Calculations on Ga$_{2}$CuTi$_{6}$ (space group P-62m, #189) with PET-MAD-S 1.6 (machine-learned potential) yield a bulk modulus B of 113 GPa. Calculations on a N-on-O substitution (next to 4 Ga) in Ga$_{5}$MgO$_{8}$ (space group F-43m, #216) (with 6.25% nitrogen) with r2SCAN yield a lattice constant a of 8.385 angstrom, an average bond length at the dopant site (4 nearest neighbors) of 1.944 angstrom and a change in cell volume per atom of -1.639 %. With SCAN+rVV10, we obtain for InBi2Te4 (space group R-3m) (remark: doubtful: it includes the strain energy of another functional's geometry) a formation energy per atom of -0.18 eV/atom. Calculations on Li2TlAsSe2S2 (space group Fmm2) with HSE06 yield an energy of mixing ΔE$_{mix}$ (reference states: Li$_{2}$TlAsS$_{4}$ and Li$_{2}$TlAsSe$_{4}$, both in space group I-42m) of 4.088 meV atom⁻¹. With PBEsol, we obtain for the (11-20) surface of MnFe2Ni (space group P-6m2) (7.3 Å film) (remark: doubtful) a workfunction of 4.27 eV. With HSE06, we obtain for the (001) surface of ZrMoSi (space group Pnma) (8.2 Å film) a calculated energy band gap of 0.00 eV. With HSE06, we obtain for the (010) facet of SnPbCa$_{2}$O$_{6}$ (space group P2$_{1}$/c, #14) (slab thickness = 5.8 Å) an E$_{surf}$ of 1.04 J m⁻². With PBEsol, we obtain for Zr4Ta2Si4C (space group C2/m) an average volume per atom of 18.1 A^3/atom. With PET-OMAD-S (machine-learned potential), we obtain for a neutral Ag vacancy defect in Al$_{8}$Ag$_{4}$Y (space group C2/m, #12) (26-atom supercell, referenced to the pure elements) an E$_{form}$ of 0.56 eV. With HSE06, we obtain for a neutral Ti vacancy defect (next to 7 Rh and 1 Ti) in Rh$_{3}$Ti$_{4}$ (space group R-3, #148) (28 atoms/cell) a density of states within about 0.4 eV of the Fermi energy of 0.672 states/eV per atom. With rev-vdW-DF2, we obtain for neutral In on the Pd site in InPd$_{3}$ (space group P6$_{3}$/mmc, #194) (24 atoms/cell) a density of states within about 0.4 eV of the Fermi energy of 0.489 states/eV per atom. Calculations on a Ti-on-Np substitution in Th3P4-type Np$_{3}$As$_{4}$ (with 16.7% titanium) with OFR2 yield a density of states within about 0.4 eV of the Fermi energy of 1.141 states/eV per atom, a spin polarization near the Fermi level of 74.85 %, a cell spin magnetic moment of 15.1 μ_B and a maximum local spin moment of 3.137 μ_B. With r2SCAN, we obtain for a neutral Au-on-Mg antisite in Mg2RhAu4 (space group I4/mmm) (28-atom cell) an average outward breathing displacement of the defect's nearest neighbours of 0.025 angstrom and a displacement d$_{max}$ of the most displaced host atom of 0.031 angstrom. With PBEsol, we obtain for Sn$_{4}$Zn$_{4}$Ca$_{2}$SrBa (space group C2/m, #12) a density of states within about 0.4 eV of the Fermi energy of 0.269 states/eV per atom and an energy of mixing ΔE$_{mix}$ (reference states: BaCaZn$_{2}$Sn$_{2}$ and SrCaZn$_{2}$Sn$_{2}$, both in space group P-3m1) of 3.294 meV atom⁻¹. Calculations on the (110) facet of CoMoNb$_{2}$ (space group P4/mmm, #123) (slab thickness = 4.5 Å) with r2SCAN yield a net spin moment of 0.12 μB per atom. Calculations on a 2D form of ε-indium(II) selenide (space group P-6m2, #187) (2L) with rev-vdW-DF2 yield a hole effective mass (harmonic mean over directions) of 1.847 mₑ. Calculations on CdZnLi$_{8}$N$_{4}$ (space group P2/m, #10) with TASK yield a hole effective mass (harmonic mean over directions) of 1.318 mₑ and a median optical excitation energy of 5.486 eV. With LDA, we obtain for a neutral S vacancy defect (site 3 of 3) in PtNbS$_{3}$Se (space group Pm, #6) (24 atoms/cell) a density of states within about 0.4 eV of the Fermi energy of 0.251 states/eV per atom. With r²SCAN+D3(BJ)-ATM, we obtain for the (110) facet of Rh$_{2}$YCa (space group P4/mmm, #123) (slab thickness = 4.8 Å) a density of states within about 0.2 eV of the Fermi energy of 0.560 states/eV per atom. With HSE06, we obtain for VMoP2 (space group P-3m1) a density of states within about 0.2 eV of the Fermi energy of 0.316 states/eV per atom and an average v$_{F}$ of 5.523 10⁵ m/s. Calculations on an Ag-on-Cu substitution in Cu$_{4}$Nb$_{5}$Si$_{4}$ (space group I4/m, #87) (1 out of 12) with WC yield a density of states within about 0.4 eV of the Fermi energy of 0.346 states/eV per atom. With LDA, we obtain for WNb (space group P4/nmm, #129) a density of states within about 0.2 eV of the Fermi energy of 0.598 states/eV per atom. Calculations on the (100) facet of In$_{2}$AgAu$_{6}$ (space group P4$_{2}$/mnm, #136) (slab thickness = 17.8 Å) with PBEsol yield an E$_{surf}$ of 1.10 J m⁻². Calculations on LaVO4 (space group P21/c) with B1WC yield a calculated widest band gap in the vicinity of the Fermi level of 5.130 eV and a calculated electronic gap between occupied and empty levels of 5.130 eV. Measurements on it find a band gap of 3.5 eV (monoclinic monazite, powder). Calculations on a neutral P vacancy defect (next to 2 B) in Ga$_{3}$BNP$_{3}$ (space group Amm2, #38) (32 atoms/cell) with HSE06 yield a calculated widest band gap in the vicinity of the Fermi level of 0.696 eV and a calculated electronic gap between occupied and empty levels of 0.000 eV. Calculations on the (110) facet of SnMoTi (space group I4/mmm, #139) (slab thickness = 6.7 Å) with PBEsol yield a workfunction of 4.45 eV. With PBEsol+SOC, we obtain for the (001) facet of NiCoSi (space group Pnma, #62) (slab thickness = 3.5 Å) a density of states within about 0.2 eV of the Fermi energy of 1.336 states/eV per atom, a maximum local spin moment of 0.701 μ_B and a magnitude of the largest atomic orbital magnetic moment of 0.069 μ_B. With LDA, we obtain for an As-on-Se substitution in Al$_{2}$MgSe$_{4}$ (space group I-42m, #121) (1 out of 20) a cell spin magnetic moment of 0.998 μ_B and a maximum local spin moment of 0.289 μ_B. Calculations on the (100) surface of BaMg2AgZn (space group I4mm) (9.1 Å film) with optB86b-vdW (remark: doubtful: it includes the strain energy of another functional's geometry) yield an E$_{surf}$ of 0.75 J m⁻². With TASK, we obtain for zirconium(IV) molybdate (space group C2/c, #15) a calculated widest band gap in the vicinity of the Fermi level of 3.729 eV and a calculated electronic gap between occupied and empty levels of 3.729 eV. With PET-OMAD-S (machine-learned potential), we obtain for the (110) facet of La$_{4}$As$_{2}$TeS (space group Imma, #74) (slab thickness = 15.3 Å) an E$_{surf}$ of 0.48 J m⁻². Calculations on the (100) facet of SrCl$_{4}$ (space group P-1, #2) (slab thickness = 20.3 Å) with PBEsol yield an E$_{surf}$ of 0.16 J m⁻².